Calculated properties

Within r²SCANh, chalcopyrite CuInTe₂ is found to have a calculated smallest direct gap of 1.02 eV. As measured, it has a band gap of 0.95 eV.
monazite-type SrCrO₄ (at the r2SCAN geometry) was studied in B3LYP, where its calculated smallest direct gap equals 4.61 eV.
Within HSE, Li2SO4·H2O [P21] (on the r2SCAN structure) is found to have a calculated smallest direct gap of 7.70 eV.
Within HSE06+D3, PbB4O7 [Pmn21] is found to have a calculated smallest direct gap of 6.36 eV.
Bi₂WO₆ [Pca2₁, no. 29] was studied in B3LYP, where its calculated smallest direct gap equals 4.16 eV.
OsAl₂ [I4/mmm, no. 139] was studied in PBE0, where its calculated smallest direct gap equals 2.77 eV.
Mg48Si34O85(OH)62 [Pm] was studied in r²SCAN0, where its calculated smallest direct gap equals 7.52 eV.
SrHI₃O₉ [P2₁/c, no. 14] was studied in GGA-PBEsol, where its calculated smallest direct gap equals 3.03 eV.
Cs₂PdSe₈ [I4₁/acd, no. 142] was studied in HSEsol, where its calculated smallest direct gap equals 2.12 eV.
Within QSGW, cubic diamond (C) (at the r2SCAN geometry) is found to have a calculated smallest direct gap of 8.03 eV. Measurements on it find a smallest direct gap of 7.3 eV (ultraviolet reflectance with Kramers-Kronig analysis).
CrF₂ [P2₁/c, no. 14] was studied in HSE, where its calculated smallest direct gap equals 4.03 eV.
BaV₂O₅(SeO₃) [Pnma, no. 62] was studied in vdW-DF2, where its calculated smallest direct gap equals 1.75 eV. Measurements on it find a band gap of 2.13 eV (powder, UV-vis diffuse reflectance).